{"compound": "C12H14Ru", "space_group": "P2_12_12_1", "method": "r2SCAN+D3(BJ)", "theoretical band gap [eV]": 3.3}
{"compound": "Hf5Bi4", "space_group": "I4/m", "system": "+1.6% biaxial strain in the (001) plane", "method": "DFT-r2SCAN", "lattice constant a [Å]": 11.24, "lattice constant c [Å]": 3.805, "density [g/cm³]": 11.94, "mean distance to the nearest neighbour [Å]": 3.007, "shortest distance from Hf to its first shell of neighbours [Å]": 2.989, "longest distance from Hf to its first shell of neighbours [Å]": 3.805}
{"compound": "FeCr2Te4", "space_group": "C2/m", "method": "DFT-PBEsol", "volume [Å³/atom]": 21}
{"compound": "Pb4As2O", "space_group": "I4mm", "method": "DFT-r2SCAN", "volume [Å³/atom]": 26}
{"compound": "PSeO", "space_group": "I4/mmm", "method": "DFT-HSE06", "theoretical band gap [eV]": 0.0}
{"compound": "Cd6TiO8", "space_group": "Fm-3m", "method": "B1WC", "theoretical band gap [eV]": 1.4}
{"compound": "Pb4Cd2TeSSe4", "space_group": "C2", "system": "+0.8% biaxial strain parallel to (100)", "method": "DFT-r2SCAN", "theoretical band gap [eV]": 0.6}
{"compound": "LaMnNP", "space_group": "P4/nmm", "method": "MACE-MPA-0 (machine-learned potential)", "elastic constant C44 [GPa]": 79.76, "Poisson's ratio (Hill average)": 0.301, "longitudinal speed of sound in a polycrystal [km/s]": 6.056, "transverse speed of sound in a polycrystal [km/s]": 3.233, "elastic Debye temperature [K]": 439.1}
{"compound": "RhCu5", "space_group": "P-3m1", "method": "MACE-MPA-0 (machine-learned potential)", "elastic constant C44 [GPa]": 49.98, "Poisson's ratio (Hill average)": 0.327, "longitudinal speed of sound in a polycrystal [km/s]": 4.896, "transverse speed of sound in a polycrystal [km/s]": 2.484, "elastic Debye temperature [K]": 356.4}
{"compound": "Ca2Cu2Cr2TeS5", "space_group": "Pm", "method": "SCAN+rVV10", "largest spin moment on one atom [μB]": 3.047}
{"compound": "ScAg5As", "space_group": "P4/mmm", "system": "-1% biaxial strain parallel to (001)", "method": "DFT-PBEsol", "theoretical band gap [eV]": 0.0}
{"compound": "Pb2RuTaO6", "space_group": "P4/mmm", "system": "under biaxial strain of +2% in the (110) plane, other dimensions fixed", "method": "DFT-PBEsol", "density of states within about 0.2 eV of the Fermi level [states/eV per atom]": 0.289, "spin polarisation near the Fermi level [%]": -48.13, "largest spin moment on one atom [μB]": 0.592, "energy relative to the unstrained cell [meV/atom]": 12.18, "mean in-plane stress, positive in tension [GPa]": 7.827}
{"compound": "Ag2SnCl6", "space_group": "R-3", "method": "r2SCAN+D3(BJ)", "lattice constant a [Å]": 6.645, "lattice constant c [Å]": 16.95, "density [g/cm³]": 4.206, "mean distance to the nearest neighbour [Å]": 2.498, "shortest distance from Cl to its first shell of neighbours [Å]": 2.456, "longest distance from Cl to its first shell of neighbours [Å]": 2.906}
{"compound": "Lu6TaO12", "space_group": "R-3", "system": "-3% biaxial strain parallel to (0001)", "method": "PET-OMat-S (machine-learned potential)", "volume [Å³/atom]": 12}
{"compound": "ordered Hf0.75Zr0.25O2", "space_group": "Cc", "method": "DFT-PBEsol", "mean electron effective mass [m_e]": 0.87}
{"compound": "CuAlOSe", "space_group": "P4/nmm", "system": "at 0.5 GPa", "method": "DFT-HSE06", "theoretical band gap [eV]": 0.0}
{"compound": "Mg5HgS4Se2", "space_group": "P3m1", "system": "-4.5% biaxial strain parallel to (11-20)", "method": "DFT-HSE06", "onset of strong absorption (10 per μm) [eV]": 4.245, "reflectance at 589 nm [%]": 14.98, "refractive index at 589 nm": 2.263, "extinction coefficient at 589 nm": 0.006, "refractive index at 193 nm": 2.807, "extinction coefficient at 193 nm": 0.879}
{"compound": "Mg3CdHgSeTe4", "space_group": "Cm", "method": "DFT-r2SCAN", "formation energy [eV/atom]": -0.8}
{"compound": "NbAg5Zn4", "space_group": "P4/mmm", "method": "DFT-r2SCAN", "theoretical band gap [eV]": 0.0}
{"compound": "Zr3InN", "space_group": "Pm-3m", "system": "-2% uniaxial strain along [001]", "method": "BEEF-vdW", "volume [Å³/atom]": 19}
{"compound": "Cs2AgBiCl6 double perovskite", "system": "under biaxial strain of -2.25% in the (001) plane, other dimensions fixed", "method": "DFT-r2SCAN", "hole mass (harmonic mean over directions) [m_e]": 0.386, "energy relative to the unstrained cell [meV/atom]": 8.502, "mean in-plane stress, positive in tension [GPa]": -1.853}
{"compound": "CaLu3Se4", "space_group": "Cmmm", "method": "DFT-r2SCAN", "elastic Debye temperature [K]": 271.7}
{"compound": "beta-InSe", "system": "uniaxially strained by -2% along [0001]", "lab value": "unstrained InSe (P63/mmc): band gap = 1.34 eV (12 K, photoluminescence)", "method": "DD-r2SCANH", "theoretical band gap [eV]": 1.4}
{"compound": "Rb2Al2PbSn", "space_group": "P4mm", "system": "+4.5% shear strain between [110] and [001]", "method": "DFT-HSE06", "remark": "doubtful", "density of states within about 0.2 eV of the Fermi level [states/eV per atom]": 0.116}
{"compound": "Cs2CrO3", "space_group": "Cmce", "method": "PBE+U", "net magnetic moment [μB/atom]": 0.0}
{"compound": "In4BPSb4", "space_group": "R3m", "method": "DFT-r2SCAN", "volume [Å³/atom]": 31}
{"compound": "ZrTa3Pt2Ge4", "space_group": "P1", "method": "DFT-r2SCAN", "volume [Å³/atom]": 17}
{"compound": "C6H6BIO2", "space_group": "P-1", "system": "under 1 GPa", "method": "r2SCAN+D3(BJ)", "mean electron effective mass [m_e]": 1.74}
{"compound": "Sc5Ag4Sn", "space_group": "P4/mmm", "method": "DFT-PBEsol", "volume [Å³/atom]": 20}
{"compound": "CsKIn2O2", "space_group": "Cm", "method": "DFT-PBEsol", "mean electron effective mass [m_e]": 0.44}
{"compound": "CoNiB", "space_group": "Aem2", "system": "-0.75% biaxial strain parallel to (100)", "method": "DFT-PBEsol", "lattice constant a [Å]": 7.009, "lattice constant b [Å]": 4.118, "lattice constant c [Å]": 6.921, "density [g/cm³]": 8.542, "mean distance to the nearest neighbour [Å]": 2.086, "shortest distance from B to its first shell of neighbours [Å]": 2.059}
{"compound": "NaLiZnS2", "space_group": "P3m1", "system": "+0.75% biaxial strain parallel to (0001)", "lab value": "unstrained NaLiZnS2 (alloy, P-3m1): band gap = 3.41 eV (UV-Vis transmission)", "method": "HSE12", "theoretical smallest direct gap [eV]": 3.341, "hole mass (harmonic mean over directions) [m_e]": 0.760}